{"compound": "tetragonal Cs2H4Mg", "space_group": "I4/mmm", "observed": "Cs2H4Mg (Pnma): volume = 23.59 Å³/atom (diffraction)", "method": "r²SCAN", "atomic volume [Å3/atom]": 20}
{"compound": "trigonal Ba3MnO9Sn2", "space_group": "P-3m1", "method": "r2SCAN+U", "one-dimensional rms displacement of Ba atoms at 298 K [Å]": 0.068, "one-dimensional rms displacement of Mn atoms at 298 K [Å]": 0.054, "one-dimensional rms displacement of Sn atoms at 298 K [Å]": 0.050, "one-dimensional rms displacement of O atoms at 298 K [Å]": 0.081}
{"compound": "tetragonal B2Nb3", "space_group": "P4/mbm", "system": "conduction electrons", "method": "r2SCAN + spin-orbit coupling", "remark": "The undoped crystal's own electrons and holes change the coefficient by 10 μV/K or more up to 10²¹ per cm³ at 300 K, up to 10²¹ at 600 K and up to 10²¹ at 900 K, and the second set's often at heavier doping and lower temperature too. Those values, of which some even have their sign reversed, hang on the overlap, and on giving electrons and holes the same relaxation time. r2SCAN can close a real gap", "Seebeck coefficient (1e+18 cm⁻³ doping, 900 K) [μV/K]": 11, "Seebeck coefficient (1e+19 cm⁻³ doping, 900 K) [μV/K]": 11, "Seebeck coefficient (1e+20 cm⁻³ doping, 900 K) [μV/K]": 11, "Seebeck coefficient (1e+21 cm⁻³ doping, 900 K) [μV/K]": 11}
{"compound": "rhombohedral HfS2", "space_group": "R-3m", "observed": "HfS2 (P-3m1): bulk modulus = 31.9 GPa", "method": "r2SCAN+rVV10", "rate of change of the top mode's frequency with pressure [cm-1/GPa]": 6.5, "mode Grüneisen parameter of the highest-frequency phonon": 0.56, "lowest mode Grüneisen constant from 50 cm-1 upwards": 0.14, "bulk modulus [GPa]": 29}
{"compound": "D8₈ Mn5Si3", "system": "absolute temperature 600 K", "method": "r²SCAN", "remark": "metallic, and in good metals electrons carry most of the heat; the lattice part leaves out scattering by electrons, so may be too high", "phonon thermal conductivity (κ_ph) [W/m-K]": 4.1, "lattice contribution to thermal conductivity in the isotopically pure limit [W/m-K]": 4.1, "lattice thermal conductivity at a grain size of 100 nm [W/m-K]": 3.4, "phonon thermal diffusivity D_ph [mm²/s]": 1.3, "C_V [MJ/(m³ K)]": 3.16, "heat-capacity-weighted mean anharmonic linewidth relative to frequency (%)": 2.4}
{"compound": "zinc-blende GaSb", "space_group": "F-43m", "observed": "formation enthalpy = -44 kJ/mol (zincblende, 298 K)", "method": "r2SCAN+rVV10", "formation energy per atom [eV per atom]": -0.2}
{"compound": "triclinic F2FeO8P2V", "space_group": "P-1", "method": "r2SCAN+U", "constant-volume specific heat capacity at 298 K [J/(g K)]": 0.702}
{"compound": "U2(C2O4)F6·2H2O", "space_group": "C2/c", "method": "r2SCAN+U", "one-dimensional rms displacement of U atoms at 0 K [Å]": 0.028, "one-dimensional rms displacement of H atoms at 0 K [Å]": 0.144, "one-dimensional rms displacement of C atoms at 0 K [Å]": 0.055, "one-dimensional rms displacement of O atoms at 0 K [Å]": 0.066, "one-dimensional rms displacement of F atoms at 0 K [Å]": 0.064}